Computed values

| Compound | Symmetry | Case | Method | Result | experiment |
|---|---|---|---|---|---|
| strontium tin oxide (Sr2SnO4) | Pbam, no. 55 | neutral V_{Sr}, 28-atom cell | r²SCAN | computed largest spacing between adjacent energy levels near the Fermi level 2.695 eV; computed energy separation between the highest filled and lowest empty states 0.074 eV | undoped Sr2SnO4 (Cmce): optical gap = 4.6 eV (roughly, at an unstated temperature, by optical absorption) |
| HgZn2SSe2 | P3m1 | - | HSE06 | computed largest spacing between adjacent energy levels near the Fermi level 1.011 eV; computed energy separation between the highest filled and lowest empty states 1.011 eV | - |
| Pt-Au-Zn compound Pt4AuZn10 | C2/m, no. 12 | neutral Au_{Pt} (site 2 of 2), 45-atom cell, from the pure elements | GGA-PBEsol | formation energy 0.60 eV | - |
| Ta-Nb-W compound TaNbW14 | Cmmm, no. 65 | neutral Ta_{W} (site 2 of 6), 32-atom cell | SG4 | DOS near EF (about ±0.4 eV) 0.399 states/eV per atom | - |
| magnesium tantalum nitride (MgTaN2) | I41/amd, no. 141 | - | LDA | DOS near EF (about ±0.4 eV) 0.203 states/eV per atom | - |
| Fe-Ga compound Fe5Ga3 | Cmmm, no. 65 | - | r²SCAN | magnetization M 1.56 Bohr magnetons per atom | - |
| palladium platinum cobalt germanide (PdPtCo2Ge2) | P4mm, no. 99 | Al_{Ge} (next to 4 Co, 1 Pd and 4 Pt), 1 in 8 | PBEsol+DMFT | largest long-lived d-shell local moment in the paramagnetic state 0.712 μB; largest equal-time local magnetic moment of any d shell 1.518 μB | - |
| ruthenium platinum oxide (RuPt2O6) | P-31m, no. 162 | - | optB88-vdW | mean atomic volume 11.8 Å^3/atom | - |